Computed values

NaCl-type BiLu / DFT-PBEsol (remark: without LO-TO splitting) / highest optical phonon frequency at Γ: 120 cm-1
ordered In0.75Ga0.25 in Cmmm / DFT-r2SCAN (remark: without LO-TO splitting) / highest optical phonon frequency at Γ: 123 cm-1
Sb2SeTe2, sheet, -1.5% biaxial strain in its plane / DFT-PBEsol (remark: without LO-TO splitting) / highest optical phonon frequency at Γ: 194 cm-1
AlGaIn2S6 in P-6m2 / DFT-PBEsol (remark: without LO-TO splitting) / highest optical phonon frequency at Γ: 444 cm-1
rock-salt NV / GFN1-xTB (tight binding) (remark: without LO-TO splitting) / highest optical phonon frequency at Γ: 350 cm-1
rock-salt CNb, ε_biax = +0.75% in the (001) plane / PET-OMat-S (machine-learned potential) (remark: without LO-TO splitting) / highest optical phonon frequency at Γ: 486 cm-1 [lab value: unstrained CNb (Fm-3m): zone-centre TO phonon = 567 cm⁻¹ (zone-centre optical mode, TO and LO not distinguished)]
RuNiSi4 in R-3m / DFT-PBEsol (remark: without LO-TO splitting) / highest optical phonon frequency at Γ: 363 cm-1
Pb2BiTaO6 in P4/mmm / DFT-PBE (remark: without LO-TO splitting) / highest optical phonon frequency at Γ: 718 cm-1
B2 RuZr / DFT-PBEsol (remark: without LO-TO splitting) / highest optical phonon frequency at Γ: 190 cm-1
Co3Li2O8Ta in R-3m / PET-OMat-S (machine-learned potential) (remark: without LO-TO splitting) / highest optical phonon frequency at Γ: 703 cm-1
Cl4K2Ni in P4/mmm / PET-OMat-S+D3(BJ) (machine-learned potential) (remark: without LO-TO splitting) / highest optical phonon frequency at Γ: 353 cm-1
Hf2Li in I4/mmm / MACE-MPA-0 (machine-learned potential) (remark: doubtful: it relaxed to a cell whose proportions differ from the given one's by over 8%; without LO-TO splitting) / highest optical phonon frequency at Γ: 274 cm-1
In3Ni2 in P-3m1, ε_biax = -2% in the (0001) plane / DFT-PBE (remark: without LO-TO splitting) / highest optical phonon frequency at Γ: 207 cm-1
Hf2RuVO8 in Cmm2 / MACE-MPA-0 (machine-learned potential) (remark: without LO-TO splitting) / highest optical phonon frequency at Γ: 695 cm-1
TiZrS4 in P3m1 / PET-MAD-S 1.6+D3(BJ) (machine-learned potential) (remark: without LO-TO splitting) / highest optical phonon frequency at Γ: 382 cm-1
rock-salt InAs in Fm-3m / PET-MAD-S 1.6 (machine-learned potential) (remark: without LO-TO splitting) / highest optical phonon frequency at Γ: 105 cm-1 [lab value: InAs (zinc blende, F-43m): highest zone-centre phonon = 218.7 cm⁻¹ (300 K, micro-Raman backscattering)]